Simulation summary

According to DFT (PBE), ZrHf2O6 (C222) (remark: without LO-TO splitting) has a highest Γ-point phonon frequency of 947 cm^-1.
At the rev-vdW-DF2 level, 2H-MoTe2 (P63/mmc) (+3% biaxial strain in the (0001) plane) (remark: without LO-TO splitting) shows a highest Γ-point phonon frequency of 279 cm^-1. As measured, unstrained MoTe2 (P63/mmc) has a highest zone-centre phonon of 290 cm⁻¹ (micro-Raman).
At the DFT (PBEsol) level, SnSiO4 (P321) (remark: without LO-TO splitting) shows a highest Γ-point phonon frequency of 1160 cm^-1.
According to DFT-LDA, Al4AsP3 (P-43m) (remark: without LO-TO splitting) has a highest Γ-point phonon frequency of 430 cm^-1.
According to r2SCAN meta-GGA, AgScS2 (R3m) (remark: without LO-TO splitting) has a highest Γ-point phonon frequency of 367 cm^-1.
According to PET-MAD-S 1.6+D3(BJ) (machine-learned potential), InGaS2 (R3m) (remark: without LO-TO splitting) has a highest Γ-point phonon frequency of 331 cm^-1.
According to DFT (PBE), CoNiSi (F-43m) (same cell size and shape as PtNiSi) (remark: without LO-TO splitting) has a highest Γ-point phonon frequency of 241 cm^-1.
According to MACE-MPA-0 (machine-learned potential), Cu4SiP10 (R3m) (remark: without LO-TO splitting) has a highest Γ-point phonon frequency of 412 cm^-1.
At the DFT (PBE) level, a two-dimensional crystal of MnI2 (same cell size and shape as MgI2) (remark: without LO-TO splitting) shows a highest Γ-point phonon frequency of 188 cm^-1.
According to Stillinger-Weber (force field), a sheet of WSeTe (+0.5% biaxial strain in its plane) (remark: without LO-TO splitting) has a highest Γ-point phonon frequency of 343 cm^-1.
According to PET-OMat-S (machine-learned potential), MgCuPI (P4/mmm) (remark: without LO-TO splitting) has a highest Γ-point phonon frequency of 275 cm^-1.
According to r2SCAN meta-GGA, a two-dimensional crystal of NbSe2 (+1.2% in-plane biaxial strain) (remark: without LO-TO splitting) has a highest Γ-point phonon frequency of 285 cm^-1.
According to MACE-MPA-0 (machine-learned potential), PtCu2Al3 (Fmm2) (remark: without LO-TO splitting) has a highest Γ-point phonon frequency of 352 cm^-1.
At the DFT (PBEsol) level, CsAgO (Cmcm) (remark: without LO-TO splitting) shows a highest Γ-point phonon frequency of 520 cm^-1.
According to PET-OMAD-S (machine-learned potential), ScInYN3 (P-3m1) (remark: without LO-TO splitting) has a highest Γ-point phonon frequency of 601 cm^-1.
At the DFT (PBEsol) level, orthorhombic MgSiN2 (Pna21) (remark: without LO-TO splitting) shows a highest Γ-point phonon frequency of 949 cm^-1. In experiments on it, the highest zone-centre phonon is 1026 cm⁻¹ (wurtzite-derived orthorhombic, powder, Raman).
At the SevenNet-0 (machine-learned potential) level, TiSe2O6 (P2_1/c) (+1.5% (100) biaxial strain) (remark: without LO-TO splitting) shows a highest Γ-point phonon frequency of 849 cm^-1.
At the r2SCAN meta-GGA level, Sc4InN5 (I4/mmm) (remark: without LO-TO splitting) shows a highest Γ-point phonon frequency of 648 cm^-1.
At the MACE-MPA-0 (machine-learned potential) level, RbLiTa2O6 (R32) (remark: without LO-TO splitting) shows a highest Γ-point phonon frequency of 892 cm^-1.
At the PET-MAD-S 1.6 (machine-learned potential) level, HgPbSSe (R3m) (remark: without LO-TO splitting) shows a highest Γ-point phonon frequency of 193 cm^-1.
At the DFT (PBEsol) level, LaLuCO (R3m) (-3% [0001] uniaxial strain) (remark: without LO-TO splitting) shows a highest Γ-point phonon frequency of 523 cm^-1.
According to SevenNet-0 (machine-learned potential), Rb2SrSnBr6 (P2_1/c) (remark: without LO-TO splitting) has a highest Γ-point phonon frequency of 145 cm^-1.
At the MACE-MPA-0 (machine-learned potential) level, BaAl2TiO6 (P4/mmm) (remark: without LO-TO splitting) shows a highest Γ-point phonon frequency of 895 cm^-1.
At the Tersoff (force field) level, wurtzite SiGe (P6_3mc) (+2.4% (0001) biaxial strain) (remark: without LO-TO splitting) shows a highest Γ-point phonon frequency of 435 cm^-1. In the lab, Si0.5Ge0.5 (diamond-type random alloy, Fd-3m) shows a highest zone-centre phonon of 490 cm⁻¹ (film, 300 K, Raman scattering).
According to PET-OMAD-S+D3(BJ) (machine-learned potential), Al4Se3S (P3m1) (remark: without LO-TO splitting) has a highest Γ-point phonon frequency of 465 cm^-1.
According to DFT (PBEsol), Hg2SSe (P3m1) (remark: without LO-TO splitting) has a highest Γ-point phonon frequency of 244 cm^-1.
At the GFN1-xTB (tight binding) level, CV2 (P-3m1) (+2.25% (0001) biaxial strain) (remark: without LO-TO splitting) shows a highest Γ-point phonon frequency of 393 cm^-1.
At the GFN1-xTB (tight binding) level, rock-salt TiN (Fm-3m) (-0.75% uniaxial strain along [111]) (remark: without LO-TO splitting) shows a highest Γ-point phonon frequency of 286 cm^-1.
At the DFT (PBEsol) level, ScGaAlN3 (I4mm) (remark: without LO-TO splitting) shows a highest Γ-point phonon frequency of 712 cm^-1.
According to DFT (PBEsol), cubic Li3Bi (Fm-3m) (remark: without LO-TO splitting) has a highest Γ-point phonon frequency of 323 cm^-1.
According to DFT (PBEsol), NbW3 (Fm-3m) (remark: without LO-TO splitting) has a highest Γ-point phonon frequency of 246 cm^-1.
At the PBE+D3(BJ) level, PtS2 (P-3m1) (remark: without LO-TO splitting) shows a highest Γ-point phonon frequency of 332 cm^-1. When PtS2 (P-3m1) is measured, the highest zone-centre phonon is 343 cm⁻¹ (film, Raman).